Calculations on cubic In4As3P [P-43m] (uniaxial strain ∥ [001]: +2.25%, transverse dimensions constant) with PBEsol yield a calculated band-gap energy of 0.00 eV.
Calculations on hexagonal intermetallic LiCdSn [P6_3/mmc] (constrained to the LiMgSn lattice) with revPBE+D3(BJ) yield a calculated band-gap energy of 0.00 eV.
Calculations on monoclinic SnHg3Se2Te2 [C2/m] with PBEsol yield a calculated band-gap energy of 0.00 eV.
With RPBE, we obtain for hexagonal intermetallic La5Sn3 [P6_3/mcm] a calculated band-gap energy of 0.00 eV.
Calculations on tetragonal intermetallic Fe7Co3Pd3Ni [P4mm] with PBE yield a calculated band-gap energy of 0.00 eV.
With PBE0, we obtain for tetragonal Ba3ZrTi2O9 (barium zirconium titanium oxide) [P4/mmm] a calculated band-gap energy of 3.89 eV.
Calculations on t-hafnium dioxide with PBE yield a calculated band-gap energy of 4.73 eV. Experimentally, HfO2 (phase not stated) has a band gap of 5.65 eV (indirect).
With PBEsol0, we obtain for enargite Cu3AsS4 (biaxial ε∥ = +0.8%, (001) plane) a calculated band-gap energy of 1.66 eV. Measurements on unstrained Cu3AsS4 (Pmn21) find a band gap of 1.24 eV.
Calculations on an ultrathin sheet of WMoO6 (tungsten molybdenum oxide) with HSE06@PBE yield a calculated band-gap energy of 2.85 eV.
With PW91, we obtain for tetragonal intermetallic CuIn4 [I4/mmm] a calculated band-gap energy of 0.00 eV.
Calculations on orthorhombic W2MoReS8 (tungsten molybdenum rhenium sulfide) [Pmm2] (biaxial ε∥ = +1.5%, (010) plane) with PBE yield a calculated band-gap energy of 0.00 eV.
With HSE06, we obtain for rhombohedral lead zirconate titanate 50/50 [R3m] a calculated band-gap energy of 4.13 eV.
With GLLB-SC, we obtain for a sheet of SnS (+0.8% uniaxial strain along a shortest lattice vector) a calculated band-gap energy of 2.38 eV.
With HSE06@PBE, we obtain for trigonal MgZnSSe [P3m1] (biaxial ε∥ = -1.2%, (0001) plane) a calculated band-gap energy of 3.06 eV.
With revPBE, we obtain for trigonal intermetallic CoPtCu [P3m1] a calculated band-gap energy of 0.00 eV.
Calculations on ScOH [Fddd] (on the lattice of InOH) with HSE06 yield a calculated band-gap energy of 3.09 eV.
With HSE06@PBE, we obtain for ZnSnO3 [R32] (on the lattice of CdSnO3) a calculated band-gap energy of 2.11 eV. In the lab, ZnSnO3 (phase not stated) shows a band gap of 3.5 eV (1e+20 carriers per cm³).
Calculations on 8H-zinc(II) sulfide with PBE yield a calculated band-gap energy of 2.24 eV. In the lab, it shows a band gap of 3.83 eV (8H).
Calculations on cubic aluminum monophosphide with PBE0@PBE yield a calculated band-gap energy of 2.92 eV. As measured, AlP (F-43m) has a band gap of 2.5 eV (4 K, excitonic edge of the indirect gap).
With PBEsol0, we obtain for B20 CoSi [P213] (-2% biaxial strain in the (001) plane) a calculated band-gap energy of 0.85 eV.
Calculations on orthorhombic GeSi15 [Amm2] ((010)-plane biaxial strain: +1.5%, cell clamped out of plane) with GFN1-xTB (tight binding) yield a calculated band-gap energy of 0.40 eV.
Calculations on monoclinic GeSi3O8 [P2/m] with GW (G0W0 from PBE) yield a calculated band-gap energy of 6.36 eV.
Calculations on monoclinic Pt4SiGe3 [Pm] (biaxial ε∥ = +3%, (001) plane) with optB88-vdW yield a calculated band-gap energy of 0.00 eV.
Calculations on orthorhombic MgZr2O5 (magnesium zirconium oxide) [Cmcm] with GLLB-SC yield a calculated band-gap energy of 7.54 eV.
Calculations on monoclinic Ga3P2As [Cc] (biaxial ε∥ = -3%, (001) plane) with HSE06@PBE yield a calculated band-gap energy of 1.79 eV.
Calculations on RbKTe3 [Cmc21] with LDA yield a calculated band-gap energy of 0.55 eV.
Calculations on hexagonal barium titanium oxide [P6_3/mmc] (uniaxial strain ∥ [1-100]: +2%, transverse dimensions constant) with r2SCAN yield a calculated band-gap energy of 2.18 eV. Measurements on BaTiO3 (P4mm) find a band gap of 3.3 eV (n-type).
Calculations on trigonal Mg4SeTe3 [P3m1] (biaxial ε∥ = -0.75%, (0001) plane) with HSE06@PBE yield a calculated band-gap energy of 2.69 eV.
Calculations on orthorhombic GeZnO2 [Pmc2_1] with WC yield a calculated band-gap energy of 1.95 eV.
Calculations on an ultrathin sheet of La2O2Sb2Se3S with HSE06 (remark: doubtful: the gap is so narrow that the bands may be crossed or inverted) yield a calculated band-gap energy of 0.06 eV.
With PBE, we obtain for tetragonal lead titanium oxide (biaxial ε∥ = +1%, (110) plane) a calculated band-gap energy of 2.01 eV.
Calculations on rhombohedral SnSi4C3Ge2 [R3m] with PBE yield a calculated band-gap energy of 0.00 eV.